Computed values

According to r2SCAN, famatinite Cu₃SbS₄ (I-42m, No. 121) ((100) biaxial strain, ε = +2.4%) (remark: without LO-TO splitting) has an ω_max(Γ) of 306 1/cm. In the lab, Cu3SbS4 (I-42m) shows a highest zone-centre phonon of 340 cm⁻¹ (nanostructure, micro-Raman). At the HSE06 level, rock salt InAs (Fm-3m, No. 225) (+2% biaxial (001) strain at constant perpendicular cell length) shows a calculated energy band gap of 0.0 eV. Experimentally, unstrained InAs (zinc blende, F-43m) has a band gap of 0.42 eV. At the r2SCAN level, La₂AgNiSb₂ (lanthanum silver nickel antimonide) (P-6m2, No. 187) shows a formation enthalpy of -0.9 eV per atom. According to r2SCAN, Cd5In2S8 (I-4m2) has an average high-frequency dielectric constant of 5.425 and an orientationally averaged refractive index in the long-wavelength limit of 2.329. At the r2SCAN level, Sc2TiGeO7 (Cm) (remark: doubtful) shows a conduction-band effective mass of 2.96 m₀. According to r2SCAN, Tl₂SnPbSe₃ (thallium tin lead selenide) (Cm, No. 8) has a conduction-band effective mass of 0.18 m₀. At the HSE06 level, ordered Hg₀.₇₅Zn₀.₂₅Se (R3m, No. 160) shows a formation enthalpy of -0.4 eV per atom. At the r2SCAN level, ZnTlAlSeTe₃ (P1, No. 1) (remark: without LO-TO splitting) shows an ω_max(Γ) of 332 1/cm. At the PBEsol level, TiCu2Al (Fm-3m) (+1% biaxial strain in the (110) plane) (remark: without LO-TO splitting) shows an ω_max(Γ) of 297 1/cm. At the HSE06 level, BaGe₂O₃ (Imma, No. 74) shows a calculated smallest direct gap of 2.379 eV. According to MACE-MPA-0 (machine-learned potential), TiTaIn₂ intermetallic (P4/mmm, No. 123) has a formation enthalpy of 0.0 eV per atom. According to HSE06, BaIn₂O₄ (barium indium oxide) (P2₁/m, No. 11) has a bulk modulus of 110 GPa. According to HSE06, La₂InGaO₆ (lanthanum indium gallium oxide) (R-3, No. 148) has a calculated energy band gap of 5.0 eV. According to rVV10, BaO₄Br₂ (Ccce, No. 68) has a conduction-band effective mass of 0.64 m₀. At the PBEsol level, Mg2Zn3O5 (Imm2) shows a hole effective mass m_h* harmonically averaged over directions of 1.207 m₀, a VRH shear modulus G of 41.72 GPa, a Hill-averaged Young's modulus of 113.4 GPa, a ν (Hill average) of 0.359, an aggregate compressional wave velocity V_P of 6.442 km s⁻¹ and a polycrystalline shear wave velocity of 3.024 km s⁻¹. According to HSE06, MgY2GeN4 (I-42m) has a calculated energy band gap of 2.3 eV.